DFT results

[SOGGA] SnCdAg₂TeS₂Se (space group No. 8), under uniaxial strain of -1.2% in the [010] direction: volume = 26.2 Å³/atom
[DFT (LDA)] Mg₃Ir₂Sc₃ (space group No. 189): volume = 18.7 Å³/atom
[DFT-r2SCAN] TlBa₂PCl₂ (space group No. 187), under uniaxial strain of -0.75% in the [1-100] direction: volume = 34.8 Å³/atom
[MACE-MPA-0 (machine-learned potential)] Sc₄GeTe₃ (space group No. 221): volume = 24.4 Å³/atom
[r2SCAN+rVV10] Nb₃Se (space group No. 223): volume = 17.2 Å³/atom
[r2SCAN+D3(BJ)] CO₂ (space group No. 62), under an applied pressure of 1 GPa: volume = 12.9 Å³/atom [lab value: CO2 (Pa-3) at ambient pressure: volume = 14.82 Å³/atom (150 K, diffraction)]
[r2SCAN+rVV10] Sn2In2Te5 (space group P3m1), P3m1 order with 21% unlike pairs: volume = 31.5 Å³/atom
[MACE-MPA-0 (machine-learned potential)] CuMgO₂ (space group No. 67): volume = 9.8 Å³/atom
[HSE06+D3] C₁₈Br₂F₁₀N₂S₂ (space group No. 14): volume = 14.7 Å³/atom [lab value: volume = 14.10 Å³/atom (110 K, diffraction)]
[rVV10] C₄H₅IN₂O (space group No. 2), under an applied pressure of 4 GPa (remark: doubtful: the cell isn't fully relaxed): volume = 9.9 Å³/atom [lab value: C4H5IN2O (P-1) at ambient pressure: volume = 12.42 Å³/atom (296 K, diffraction)]
[DFT-PBEsol] ZnPb₂S₂Se (space group No. 36), biaxial ε∥ = -1%, (001) plane: volume = 27.5 Å³/atom
[DFT-PBEsol] B2SbAs (space group Cm): volume = 15.7 Å³/atom
[PET-MAD-S 1.6 (machine-learned potential)] Ga₂ZrF₈ (space group No. 12): volume = 14.0 Å³/atom
[r2SCAN+D3(BJ)] C₂₂H₁₅F₂O₆P (space group No. 1): volume = 10.6 Å³/atom
[DFT-PBEsol] Nb2SbO7F (space group Cmmm), +3% biaxial strain in the (001) plane: volume = 12.7 Å³/atom
[PET-OMat-S (machine-learned potential)] Pd₂AgCo₃Sb₆ (space group No. 148): volume = 19.4 Å³/atom